Computed values

Calculations on hexagonal Ti3Co3Ge2Si (P-62m, no. 189) with LDA yield a net magnetic moment of 0.00 μB per atom. Calculations on trigonal TaNbN2 (P3m1, no. 156) with MACE-MPA-0 (machine-learned potential) yield an elastic constant C44 of 42.04 GPa, a Poisson's ratio (Hill average) of 0.411, a longitudinal speed of sound in a polycrystal of 5.377 km/s, a transverse speed of sound in a polycrystal of 2.087 km/s and an elastic Debye temperature of 301.5 K. Calculations on CdNiO2 (R-3m) (-1.2% biaxial strain in the (0001) plane) with LDA (VWN)+U yield a largest spin moment on one atom of 1.752 μB. Calculations on lonsdaleite (C) (P = 8 GPa) with PBEsol+D3 yield a hole mass (harmonic mean over directions) of 0.452 m_e. Measurements on C (diamond, Fd-3m) at ambient pressure find a hole mass of 1.1 m_e (300 K). With r2SCAN, we obtain for GeSi7 (P-43m) a volume of 20.4 Å³ per atom. Calculations on GaAl2Sb3 (Imm2) (+2% uniaxial strain along [010]) with AM05 yield a hole mass (harmonic mean over directions) of 0.116 m_e. Calculations on orthorhombic Ca3ZnO4 (Imm2, no. 44) with HSE06@PBE yield a computed band gap of 3.75 eV. Calculations on trigonal Hg2Cd2S3Se (P3m1, no. 156) with PET-OMAD-S (machine-learned potential) yield a volume of 25.9 Å³ per atom. Calculations on Na3CaLuSe4 (P-43m) with HSE06@PBE yield a computed smallest direct gap of 3.562 eV. Calculations on monoclinic CuAgN2O4 (Cm, no. 8) with PBE yield a computed band gap of 1.50 eV. With PET-MAD-S 1.6 (machine-learned potential), we obtain for tetragonal SrRuN2 (P4/nmm, no. 129) a formation energy of -0.27 eV per atom. Calculations on argutite (GeO2) with PBE yield a computed smallest direct gap of 1.201 eV. In the lab, it shows a band gap of 4.68 eV (rutile). Calculations on ZrN (F-43m) with PBEsol yield a density of states within about 0.2 eV of the Fermi level of 0.347 states/eV per atom and a mean Fermi velocity of 6.692 10⁵ m/s. With SevenNet-l3i5+D3(BJ) (machine-learned potential), we obtain for Sn2Pt2S7Se (Cm) (+1.5% uniaxial strain along [100]) an energy relative to the unstrained cell of 0.403 meV/atom and a uniaxial stress, positive in tension of 0.385 GPa. With r2SCAN, we obtain for rutile NbO2 a lowest optical phonon at the zone centre (negative if imaginary) of 103.4 cm⁻¹. With PBEsol, we obtain for La4AgGaO8 (C2/m) a mean distance from the Ag site to its 4 nearest neighbours of 2.259 Å. With r2SCAN, we obtain for cubic BaPbO3 (Pm-3m) (remark: doubtful) a density of states within about 0.2 eV of the Fermi level of 0.100 states/eV per atom. Calculations on cubic BiI (Fm-3m, no. 225) with r2SCAN+D3(BJ) yield a density of 7.544 g/cm³, a mean distance to the nearest neighbour of 3.331 Å, a lattice constant a of 6.662 Å and a shortest distance from Bi to another atom of 3.331 Å. Calculations on a sheet of ZnO with HSE06 yield an electron affinity of 2.82 eV. Calculations on monoclinic HfTi5C3N3 (Cm, no. 8) with PET-MAD-S 1.6 (machine-learned potential) yield a volume of 10.2 Å³ per atom. Calculations on trigonal GaAlP2 (P3m1, no. 156) with GFN1-xTB (tight binding) yield a volume of 22.0 Å³ per atom. With PBE, we obtain for In4B2P5As (Pm) a volume of 21.1 Å³ per atom. Calculations on orthorhombic CoB (Pnma, no. 62) with PBEsol (remark: doubtful) yield a density of states within about 0.2 eV of the Fermi level of 0.173 states/eV per atom. With PET-MAD-S 1.6 (machine-learned potential), we obtain for B11 TiAg (+1.5% [100] uniaxial strain) a volume of 17.3 Å³ per atom. Measurements on unstrained TiAg (P4/mmm) find a volume of 17.17 Å³/atom (diffraction). Calculations on tetragonal InSc2N3 (I4/mmm, no. 139) (at the lattice parameters of YSc2N3) with PET-MAD-S 1.6 (machine-learned potential) yield an elastic constant C44 of 135.2 GPa, a Poisson's ratio (Hill average) of 0.219, a longitudinal speed of sound in a polycrystal of 7.352 km/s, a transverse speed of sound in a polycrystal of 4.412 km/s and an elastic Debye temperature of 625.5 K. Calculations on monoclinic InGaAl4N6 (Cm, no. 8) with PET-OMAD-S+D3(BJ) (machine-learned potential) yield a volume of 11.2 Å³ per atom. Calculations on rhombohedral BaTiO3 (R3m) with LDA (remark: doubtful: it includes the strain energy of another functional's geometry) yield an energy relative to the Amm2 structure of -0.65 meV/atom. Calculations on orthorhombic Hf2GeNbO8 (Amm2, no. 38) with PBEsol yield a density of 8.327 g/cm³, a mean distance to the nearest neighbour of 2.009 Å, a lattice constant a of 3.549 Å, a lattice constant b of 7.068 Å, a lattice constant c of 10.35 Å and a mean distance from the Ge site to its 8 nearest neighbours of 2.269 Å. Calculations on rock-salt LaS (Fm-3m) (at 0.5 GPa) with WC yield a density of states within about 0.2 eV of the Fermi level of 0.546 states/eV per atom and a mean Fermi velocity of 7.223 10⁵ m/s. With AM05, we obtain for monoclinic YTaO4 (P2_1, no. 4) a hole mass (harmonic mean over directions) of 1.843 m_e. Calculations on Ta2Hf2CN3 (P-6m2) with PBE yield a density of 13.89 g/cm³, a mean distance to the nearest neighbour of 2.234 Å, a lattice constant a of 3.150 Å, a lattice constant c of 10.75 Å and a mean distance from the Hf site to its 6 nearest neighbours of 2.265 Å. Calculations on SiO2 (P6222) with GLLB-SC yield a computed band gap of 9.57 eV. When SiO2 (amorphous) is measured, the band gap is 8.9 eV (approximate).